First-principles data

## Hf3Ti3CoSb2 (P-62m)
rSCAN results
density of states within about 0.2 eV of the Fermi level: 0.684 states/eV per atom

## LiICl₂ (No. 194)
hybrid DFT (HSE06) results
volume: 28 Å³ per atom

## ordered ScZr₀.₅Ti₀.₅Co₂ (No. 123), +2.4% equibiaxial strain in (100)
r²SCAN+rVV10 results
remark: doubtful
density of states within about 0.2 eV of the Fermi level: 0.395 states/eV per atom
spin polarisation near the Fermi level: 59.24 %
largest spin moment on one atom: 1.320 μB
energy relative to the unstrained cell: 13.06 meV/atom
mean in-plane stress, positive in tension: 5.582 GPa

## RhPt₂AlGa (No. 65), +2.4% equibiaxial strain in (100)
DFT (r2SCAN) results
lattice constant a: 2.871 Å
lattice constant b: 17.22 Å
lattice constant c: 6.069 Å
density: 13.06 g/cm³
mean distance to the nearest neighbour: 2.576 Å
shortest distance from Al to its first shell of neighbours: 2.566 Å

## ordered In₀.₄Ga₀.₆P₀.₈As₀.₂ (No. 8), uniaxial [100] strain of -2%
MACE-MPA-0 (machine-learned potential) results
energy relative to the unstrained cell: 3.200 meV/atom
uniaxial stress, positive in tension: -2.169 GPa

## Mg₂Pt₅P₂ (No. 123)
MS-B86bl results
density of states within about 0.2 eV of the Fermi level: 0.211 states/eV per atom

## Al₃Mo₂Cu (No. 123), in the Ti₃Mo₂Cu lattice
r²SCAN+SOC results
density of states within about 0.2 eV of the Fermi level: 0.839 states/eV per atom

## CoPt₂Pd (No. 123)
TASK results
density of states within about 0.2 eV of the Fermi level: 0.782 states/eV per atom
mean Fermi velocity: 4.893 10⁵ m/s
spin polarisation near the Fermi level: -56.51 %
largest spin moment on one atom: 2.302 μB

## Co₆Ag (No. 12)
MACE-MPA-0 (machine-learned potential) results
formation energy: 0.2 eV per atom

## C₄Br₆ (No. 12)
HSE06+D3(BJ) results
electron effective mass: 1.41 electron masses

## CdZn3O4 (P-4m2), -2.25% biaxial strain in the (001) plane, other dimensions held
hybrid DFT (HSE06) results
calculated smallest direct gap: 1.846 eV
median energy of the optical transitions: 9.726 eV
energy relative to the unstrained cell: 12.44 meV/atom
mean in-plane stress, positive in tension: -6.792 GPa
measured: CdZn3O4 (alloy, P63mc): band gap = 2.46 eV (film, near-band-edge luminescence)

## WPt₃ (No. 194)
RPA@r²SCAN results
formation energy: -0.2 eV per atom

## CaCu₂GeS₄ (No. 121)
AK13 results
onset of strong absorption (10 per μm): 2.341 eV
reflectance at 589 nm: 23.00 %
refractive index at 589 nm: 2.842
extinction coefficient at 589 nm: 0.032
refractive index at 193 nm: 2.516
extinction coefficient at 193 nm: 0.684

## TaRuAgAl (F-43m)
DFT (r2SCAN) results
volume: 16 Å³ per atom

## Mn2FePtNi8 (Cm)
PET-OMat-S (machine-learned potential) results
bulk modulus: 182 GPa

## BaLa5Se8 (I-4), on the lattice of BaLa5S8
DFT (PBEsol) results
elastic constant C33: 206.2 GPa
elastic constant C44: 44.28 GPa
Poisson's ratio (Hill average): 0.296
longitudinal speed of sound in a polycrystal: 4.916 km/s
transverse speed of sound in a polycrystal: 2.646 km/s
elastic Debye temperature: 306.8 K

## Xe (No. 194), ε_biax = -3.6% in the (0001) plane, all other strains zero
HISS results
calculated band gap: 7.8 eV
measured: unstrained Xe (solid, Fm-3m): band gap = 9.33 eV

## Fe₂Ir₂Pd₃ (No. 160)
DFT (PBEsol) results
magnetic moment: 0.8 μB per atom

## wurtz-stannite Cu₂ZnSiS₄, uniaxial [001] strain of +1.5%
MACE-MPA-0 (machine-learned potential) results
energy relative to the unstrained cell: 1.565 meV/atom
uniaxial stress, positive in tension: 1.810 GPa

## PbCd2SeTe2 (I4/mmm)
MACE-MPA-0 (machine-learned potential) results
shear modulus (Hill average): 18.94 GPa
Young's modulus (Hill average): 49.53 GPa
elastic constant C11: 68.93 GPa
elastic constant C12: 34.55 GPa
elastic constant C13: 26.84 GPa
elastic constant C33: 71.43 GPa

## ordered Sc₀.₆Ga₀.₄N (No. 119), -1.2% equibiaxial strain in (001)
mBJ results
calculated band gap: 3.2 eV

## VWAl (No. 156)
TPSS results
volume: 15 Å³ per atom

## FeAu (R-3m)
DFT (PBEsol) results
density of states within about 0.2 eV of the Fermi level: 0.924 states/eV per atom
spin polarisation near the Fermi level: -68.81 %
largest spin moment on one atom: 2.808 μB
energy relative to the P4/mmm structure: 81.45 meV/atom
measured: FeAu (P4/mmm): ordered moment = 2.5 μB (film, for Fe)

## Hg5S2SeTe2 (C2/m)
DFT (PBEsol) results
density of states within about 0.2 eV of the Fermi level: 0.404 states/eV per atom